First-principles data

According to PBEsol, rhombohedral ZnSiN2 (R3m) (uniaxial strain ∥ [11-20]: -2.25%, transverse dimensions constant) (remark: without LO-TO splitting) has a highest optical phonon frequency at Γ of 1018 1/cm. At the PBE level, cubic Ca2AuAg (Fm-3m) (remark: without LO-TO splitting) shows a highest optical phonon frequency at Γ of 196 1/cm. At the PET-OMat-S+D3(BJ) (machine-learned potential) level, In4Ga4S3Se5 (P3m1) (remark: without LO-TO splitting) shows a highest optical phonon frequency at Γ of 303 1/cm. At the revPBE level, trigonal InAlSb2 (P3m1) (remark: without LO-TO splitting) shows a highest optical phonon frequency at Γ of 296 1/cm. According to PET-OMat-S (machine-learned potential), orthorhombic In2GaAsSb2 (Imm2) (remark: without LO-TO splitting) has a highest optical phonon frequency at Γ of 206 1/cm. According to SevenNet-l3i5 (machine-learned potential), antiperovskite Sc3InN (remark: without LO-TO splitting) has a highest optical phonon frequency at Γ of 341 1/cm. At the PBE level, cubic WO3 (Pm-3m) (+1% biaxial strain parallel to (001), zero out-of-plane strain) (remark: without LO-TO splitting) shows a highest optical phonon frequency at Γ of 553 1/cm. According to CHGNet 0.3.0+D3(BJ) (machine-learned potential), beta-V2O5 (remark: doubtful: it relaxed to a cell whose proportions differ from the given one's by over 8%; without LO-TO splitting) has a highest optical phonon frequency at Γ of 992 1/cm. Measurements on it find a highest zone-centre phonon of 1017 cm⁻¹ (powder, Raman spectroscopy). According to LDA, paraguanajuatite (Bi2Se3) (remark: without LO-TO splitting) has a highest optical phonon frequency at Γ of 180 1/cm. In experiments on it, the highest zone-centre phonon is 178.2 cm⁻¹ (rhombohedral tetradymite, single crystal, 10 K, Raman scattering). According to revPBE, rocksalt InN (in the ScN lattice) (remark: without LO-TO splitting) has a highest optical phonon frequency at Γ of 380 1/cm. Measurements on InN (F-43m) find a highest zone-centre phonon of 457 cm⁻¹ (film, Raman scattering). At the PET-OMat-S (machine-learned potential) level, Au5CuSn6 (P-3m1) (remark: without LO-TO splitting) shows a highest optical phonon frequency at Γ of 207 1/cm. At the PBE level, Ga2PAs (P3m1) (-3% biaxial strain in the (10-10) plane) (remark: without LO-TO splitting) shows a highest optical phonon frequency at Γ of 369 1/cm. According to PBE+D3(BJ), tetragonal Ba3ZnP2S (P4/mmm) (at p = 0.5 GPa) (remark: without LO-TO splitting) has a highest optical phonon frequency at Γ of 410 1/cm. According to PET-MAD-S 1.6 (machine-learned potential), Cd4S3Te (Cm) (remark: without LO-TO splitting) has a highest optical phonon frequency at Γ of 284 1/cm. At the PBE level, trigonal GaAlBAs3 (P3m1) (+0.8% (0001) biaxial strain) (remark: without LO-TO splitting) shows a highest optical phonon frequency at Γ of 611 1/cm. At the PET-MAD-S 1.6+D3(BJ) (machine-learned potential) level, marcasite-type RuP2 (Pnnm) (remark: without LO-TO splitting) shows a highest optical phonon frequency at Γ of 473 1/cm.